rhombohedral BeMg3Hg3S7 [R3m, rhombohedral], under biaxial strain of +1% in the (0001) plane
functional: DFT-LDA
volume: 22.2 Å³ per atom

1T-hafnium diselenide [P-3m1, trigonal]
functional: r²SCAN+rVV10
volume: 25.2 Å³ per atom

RuO4 [P-43n], at 2 GPa
functional: r²SCAN+rVV10
volume: 13.1 Å³ per atom

rhombohedral magnesium metasilicate [R32, rhombohedral], uniaxially strained by -2.4% along [1-100]
functional: MACE-MPA-0+D3(BJ) (machine-learned potential)
volume: 8.6 Å³ per atom
lab value: unstrained MgSiO3 (Pbca): volume = 10.43 Å³/atom (diffraction)

Ca2TiSnO6 [I4/m], at 8 GPa
functional: DFT (PBEsol)
volume: 11.3 Å³ per atom

Sn5MgO6 [P4mm], at 4 GPa
functional: PBE+D3(BJ)
volume: 15.7 Å³ per atom

double perovskite Ba2FeMoO6 [Fm-3m]
functional: SevenNet-0 (machine-learned potential)
volume: 14.1 Å³ per atom
lab value: volume = 13.13 Å³/atom (diffraction)

trigonal ZrSnS4 [P-3m1, trigonal]
functional: PBE+D3(BJ)
volume: 22.1 Å³ per atom

rhombohedral AgCuCl2 [R-3m, rhombohedral], 12 GPa
functional: DFT (PBE)
volume: 16.3 Å³ per atom

Ti5C2N3 [I4/mmm], +1% biaxial strain in the (110) plane
functional: DFT (PBE)
volume: 9.9 Å³ per atom

gray selenium (Se)
functional: r2SCAN meta-GGA
remark: doubtful: it relaxed to a cell whose proportions differ from the given one's by over 8%
volume: 29.0 Å³ per atom
lab value: volume = 27.10 Å³/atom (diffraction)

cubic carbon dioxide [Fm-3m, cubic]
functional: PW91
volume: 7.7 Å³ per atom
lab value: CO2 (Pa-3): volume = 14.82 Å³/atom (150 K, diffraction)

MgCo6Ge6 [P6/mmm], -3% biaxial strain in the (0001) plane
functional: DFT (PBEsol)
volume: 12.1 Å³ per atom
lab value: unstrained MgCo6Ge6 (P6/mmm): volume = 13.27 Å³/atom (diffraction)

In2GaAlSe6 [R3]
functional: PBE+D3(BJ)
volume: 23.4 Å³ per atom

rhombohedral Co3Ge2S2 [R-3m, rhombohedral], uniaxially strained by +2.4% along [0001]
functional: PET-OMat-S (machine-learned potential)
volume: 14.1 Å³ per atom

SnMoS4 [P-6m2], +1.5% uniaxial strain along [0001]
functional: PBE+D3(BJ)
volume: 19.7 Å³ per atom